{"compound": "CoO₂Pt", "space_group": "R3̄m, #166", "method": "PBEsol", "volume per atom [A^3/atom]": 10}
{"compound": "dhcp gold", "method": "PBEsol", "volume per atom [A^3/atom]": 17, "lab value": "Au (Fm-3m): volume 16.88 Å³/atom (293 K, diffraction)"}
{"compound": "PZO", "space_group": "Pm3̄m, #221", "method": "PBE", "volume per atom [A^3/atom]": 15, "lab value": "PbZrO3 (Pbam): volume 14.27 Å³/atom (100 K, diffraction)"}
{"compound": "HfZrNi2Si4", "space_group": "Pm", "system": "+0.75% biaxial strain in the (001) plane", "method": "PET-OMat-S (machine-learned potential)", "volume per atom [A^3/atom]": 14}
{"compound": "Ba2CaNb3O9", "space_group": "Cmmm", "system": "-2% uniaxial strain along [100]", "method": "PET-OMAD-S (machine-learned potential)", "volume per atom [A^3/atom]": 13}
{"compound": "Sr2HfTiO6", "space_group": "P4/mmm", "method": "PBE", "volume per atom [A^3/atom]": 13}
{"compound": "Pb₃PtS₄", "space_group": "Cmmm, #65", "method": "PBEsol", "volume per atom [A^3/atom]": 24}
{"compound": "ZnP2O6", "space_group": "Cc", "system": "+1% biaxial strain in the (001) plane", "method": "PET-OMAD-S+D3(BJ) (machine-learned potential)", "volume per atom [A^3/atom]": 13, "lab value": "unstrained ZnP2O6 (Cc): volume 13.17 Å³/atom (293 K, diffraction)"}
{"compound": "Ti2CoNi3Si6", "space_group": "Amm2", "system": "+1% uniaxial strain along [001]", "method": "MACE-MPA-0 (machine-learned potential)", "remark": "doubtful: it relaxed to a cell whose proportions differ from the given one's by over 8%", "volume per atom [A^3/atom]": 14}
{"compound": "Al₂BiLaO₆", "space_group": "I4̄2m, #121", "method": "PET-OMat-S (machine-learned potential)", "volume per atom [A^3/atom]": 11}
{"compound": "GeO₁₂Si₄Sn", "space_group": "C2, #5", "system": "at 4 GPa", "method": "rigid-ion Morse (force field)", "volume per atom [A^3/atom]": 13}
{"compound": "C₃GePb₄", "space_group": "Amm2, #38", "method": "r2SCAN", "volume per atom [A^3/atom]": 22}
{"compound": "LaNbO₆Pb₂", "space_group": "Pmm2, #25", "method": "MACE-MPA-0 (machine-learned potential)", "volume per atom [A^3/atom]": 18}
{"compound": "Co₃Cr₃Ir₂", "space_group": "P6̄m2, #187", "method": "LDA", "volume per atom [A^3/atom]": 11}
{"compound": "InNSn₂", "space_group": "P6₃/mmc, #194", "method": "MACE-MPA-0 (machine-learned potential)", "volume per atom [A^3/atom]": 22}
{"compound": "CaO₆SrTi₂", "space_group": "Fm3̄m, #225", "method": "rigid-ion Morse (force field)", "volume per atom [A^3/atom]": 12}
{"compound": "cubic Laves phase CaPt₂", "method": "PBE", "volume per atom [A^3/atom]": 19}
{"compound": "ZrTi3NbN5", "space_group": "I4mm", "method": "PBE", "volume per atom [A^3/atom]": 10}
{"compound": "Hf₃S₈Zr", "space_group": "C2/m, #12", "system": "-1.5% biaxial strain in the (100) plane", "method": "PET-OMat-S+D3(BJ) (machine-learned potential)", "volume per atom [A^3/atom]": 21}
{"compound": "O₁₀Ta₃V", "space_group": "Pm, #6", "method": "PBEsol", "volume per atom [A^3/atom]": 13}
{"compound": "Ag₆Cu₆SbSn₃", "space_group": "Pmm2, #25", "system": "-3% biaxial strain in the (001) plane", "method": "PBEsol", "volume per atom [A^3/atom]": 16}
{"compound": "AlAs₂Ga", "space_group": "P3m1, #156", "method": "PET-OMAD-S (machine-learned potential)", "volume per atom [A^3/atom]": 23}
{"compound": "HfO₄W", "space_group": "Cmmm, #65", "system": "-2.4% biaxial strain in the (001) plane", "method": "PBE", "volume per atom [A^3/atom]": 12}
{"compound": "Ag₃Sb", "space_group": "P6₃/mmc, #194", "method": "PET-OMAD-S (machine-learned potential)", "volume per atom [A^3/atom]": 20, "lab value": "Ag3Sb (Pmm2): volume 18.93 Å³/atom (diffraction)"}